{"formula": "SrTlAlSe4", "sg": "P4/nbm, tetragonal", "xc": "GGA-PBEsol", "calculated band gap [eV]": 0.3}
{"formula": "fluorite-type platinum dialuminide", "sg": "Fm-3m, cubic", "xc": "GGA-PBEsol", "formation energy [eV/atom]": -0.9, "experiment": "formation enthalpy -252 kJ/mol (quoted from the de Boer and Pretorius compilations)"}
{"formula": "AgAlZrSe4", "sg": "I-4, tetragonal", "xc": "SCAN+rVV10", "remark": "doubtful: it includes the strain energy of another functional's geometry", "formation energy [eV/atom]": -0.9}
{"formula": "bismuth tungstate", "sg": "Aea2, orthorhombic", "case": "(001) plane strained biaxially by -3%", "xc": "r²SCAN", "hole mass (harmonic mean over directions) [m_e]": 3.140, "energy relative to the unstrained cell [meV/atom]": 15.68, "mean in-plane stress, positive in tension [GPa]": -6.293}
{"formula": "K3MoTe4", "sg": "I-43m", "xc": "r²SCAN", "calculated band gap [eV]": 0.0}
{"formula": "Ag5Cu", "sg": "P4/mmm", "xc": "EAM (force field)", "remark": "without LO-TO splitting", "highest zone-center phonon frequency [cm-1]": 192}
{"formula": "PbLaN", "sg": "P4/nmm, tetragonal", "xc": "optB88-vdW", "formation energy [eV/atom]": -1.0}
{"formula": "Y8Pd", "sg": "P-62m, hexagonal", "xc": "PBEsol+SOC", "density of states within about 0.2 eV of the Fermi level [states/eV per atom]": 1.276}
{"formula": "WV2S2Se4", "sg": "P3m1, trigonal", "case": "shear strain of +4.5% between the [11-20] and [1-100] directions", "xc": "N12", "calculated band gap [eV]": 0.0}
{"formula": "AlGeTaO6", "sg": "P4_2nm, tetragonal", "xc": "mBJ", "calculated band gap [eV]": 3.8}
{"formula": "Ag2CdSiSe2Te2", "sg": "C2, monoclinic", "xc": "rSCAN", "remark": "doubtful: it includes the strain energy of another functional's geometry", "formation energy [eV/atom]": -0.3}
{"formula": "TiRhCu2", "sg": "I4/mmm, tetragonal", "case": "[100] axis strained uniaxially by +1.5%", "xc": "MACE-MPA-0 (machine-learned potential)", "volume [Å³/atom]": 13}
{"formula": "MgZnMo2O8", "sg": "P2, monoclinic", "case": "shear strain of +2.25% between the [010] and [001] directions", "xc": "r²SCAN", "energy relative to the unstrained cell [meV/atom]": 0.858, "shear stress [GPa]": 1.149}
{"formula": "FeCo2Sn", "sg": "P4/mmm, tetragonal", "xc": "SevenNet-0 (machine-learned potential)", "remark": "doubtful: it relaxed to a cell whose proportions differ from the given one's by over 8%", "volume [Å³/atom]": 13}
{"formula": "LiCo3C", "sg": "Pm-3m, cubic", "xc": "SevenNet-l3i5 (machine-learned potential)", "bulk modulus [GPa]": 167}
{"formula": "In5Ga3As8", "sg": "Pm", "xc": "GGA-PBEsol", "formation energy [eV/atom]": -0.2}
{"formula": "BaSb", "sg": "P6_3/mmc, hexagonal", "xc": "r²SCAN", "density of states within about 0.2 eV of the Fermi level [states/eV per atom]": 1.264, "mean Fermi velocity [10⁵ m/s]": 3.096, "energy relative to the P-62m structure [meV/atom]": 373.6}
{"formula": "VNi7", "sg": "P-6m2, hexagonal", "case": "cell parameters taken from HfNi7", "xc": "rVV10", "remark": "doubtful", "spin polarisation near the Fermi level [%]": -9.16}
{"formula": "VPt3Se6Te2", "sg": "P3m1", "case": "-2% uniaxial strain along [11-20]", "xc": "HSE06+D3(BJ)", "largest spin moment on one atom [μB]": 1.941}
{"formula": "BeMn3Te4", "sg": "P-4m2, tetragonal", "case": "[110] axis strained uniaxially by +1.5%", "xc": "HSE", "remark": "doubtful: the k-points may have missed a band edge, or a crossing of bands", "calculated band gap [eV]": 2.6}
{"formula": "CsMg3ZnBiAs2", "sg": "Pmm2, orthorhombic", "xc": "HSE", "calculated band gap [eV]": 1.0}
{"formula": "β-molybdenum digermanide", "sg": "I4/mmm, tetragonal", "xc": "OFR2", "density of states within about 0.2 eV of the Fermi level [states/eV per atom]": 0.202, "mean Fermi velocity [10⁵ m/s]": 4.004}
{"formula": "Si2CGe", "sg": "Cmm2, orthorhombic", "xc": "GGA-PBEsol", "volume [Å³/atom]": 15}
{"formula": "LiAg2PCl6", "sg": "R3, rhombohedral", "xc": "GGA-PBEsol", "volume [Å³/atom]": 32}
{"formula": "rutile nickel(II) fluoride", "sg": "P4_2/mnm, tetragonal", "xc": "HSE", "remark": "not the ground state", "net magnetic moment [μB/atom]": 0.7}
{"formula": "iron distannide", "sg": "Fddd, orthorhombic", "xc": "PET-OMat-S (machine-learned potential)", "remark": "without LO-TO splitting", "highest zone-center phonon frequency [cm-1]": 214}
{"formula": "La2Y3PdPt", "sg": "P-1, triclinic", "case": "(001) plane strained biaxially by -0.75%", "xc": "r²SCAN", "density of states within about 0.4 eV of the Fermi level [states/eV per atom]": 1.104, "energy relative to the unstrained cell [meV/atom]": 0.786, "mean in-plane stress, positive in tension [GPa]": -0.625}
{"formula": "GdYP2", "sg": "R-3m, rhombohedral", "xc": "PET-OMat-S (machine-learned potential)", "volume [Å³/atom]": 23}
{"formula": "Cu2HgSnS4", "sg": "I-42m, tetragonal", "xc": "GGA-PBEsol", "reflectance at 589 nm [%]": 28.27, "refractive index at 589 nm": 2.902, "extinction coefficient at 589 nm": 0.978, "refractive index at 193 nm": 2.018, "extinction coefficient at 193 nm": 1.781}
{"formula": "MoInO4", "sg": "P-3m1, trigonal", "xc": "vdW-DF", "calculated band gap [eV]": 3.6}
{"formula": "molybdenum sesquisulfide", "sg": "P2_1/m, monoclinic", "case": "[010] axis strained uniaxially by +0.5%", "xc": "r²SCAN", "lattice constant a [Å]": 6.136, "lattice constant b [Å]": 3.222, "lattice constant c [Å]": 8.683, "density [g/cm³]": 5.716, "mean distance to the nearest neighbour [Å]": 2.383, "shortest distance from S to its first shell of neighbours [Å]": 2.321, "experiment": "unstrained Mo2S3 (P21/m): density 5.91 g/cm³ (288 K)"}
{"formula": "LiAlPb2O6", "sg": "P-31m, trigonal", "xc": "GGA-PBEsol", "volume [Å³/atom]": 11}